First-principles data

## tetragonal AgTe<sub>2</sub>Tl (I-4m2, tetragonal)
DFT-r2SCAN results
theoretical band gap: 0.00 eV
measured: AgTe2Tl (phase not stated): band gap = 0.6 eV

## cubic Cu<sub>3</sub>LiS<sub>4</sub>Ti (P-43m, cubic), single point on the r2SCAN geometry
PBE0 results
theoretical band gap: 3.30 eV
measured: band gap = 2.23 eV (powder, diffuse reflectance)

## m-Li<sub>2</sub>O<sub>3</sub>Zr
PBE+D3 results
theoretical band gap: 3.89 eV
measured: smallest direct gap = 5.5 eV (powder, UV-vis diffuse reflectance)

## Na2CdGe2Se6 (Cc), on the r2SCAN+rVV10 structure
DFT-HSE06 results
theoretical band gap: 2.45 eV

## rutile F<sub>2</sub>Mg, single point on the r2SCAN geometry
LC-ωPBE results
theoretical band gap: 15.30 eV
measured: optical gap = 11.8 eV (single crystal)

## orthorhombic Ba<sub>8</sub>S<sub>15</sub>Sn<sub>4</sub> (Pca2<sub>1</sub>, orthorhombic), r2SCAN+rVV10 optimized structure
r2SCAN0 results
theoretical band gap: 3.73 eV
measured: band gap = 2.31 eV (orthorhombic)

## monoclinic B<sub>5</sub>BaKO<sub>9</sub> (P2<sub>1</sub>/c, monoclinic), single point on the r2SCAN geometry
LC-ωPBE results
theoretical band gap: 12.40 eV

## pyrite FeS<sub>2</sub>
r2SCAN0 results
theoretical band gap: 4.01 eV

## monoclinic AgIn<sub>3</sub>K<sub>2</sub>Se<sub>6</sub> (C2/c, monoclinic)
HSEsol results
theoretical band gap: 2.05 eV

## rock-salt ClLi
HSE06+D3 results
theoretical band gap: 8.20 eV
measured: band gap = 9.4 eV (NaCl structure)

## orthorhombic As<sub>2</sub>O<sub>5</sub>
DFT-HSE06 results
theoretical band gap: 3.72 eV

## antifluorite Li<sub>2</sub>Te
B3LYP results
theoretical band gap: 3.85 eV

## rock-salt PbSe (Fm-3m, cubic), r2SCAN+rVV10 optimized structure
LC-ωPBE results
theoretical band gap: 4.41 eV
measured: band gap = 0.27 eV (cubic, 300 K)

## SeO2 (P42/mbc)
B3LYP results
theoretical band gap: 5.31 eV

## monoclinic Co<sub>2</sub>Na<sub>7</sub>O<sub>6</sub> (C2/c, monoclinic)
DFT-HSE06 results
theoretical band gap: 1.95 eV

## trigonal CaN<sub>2</sub>Zn<sub>2</sub> (P-3m1, trigonal)
r2SCAN-L results
theoretical band gap: 0.89 eV
measured: band gap = 1.9 eV (crystalline CaN2Zn2, powder, 300 K, optical absorption)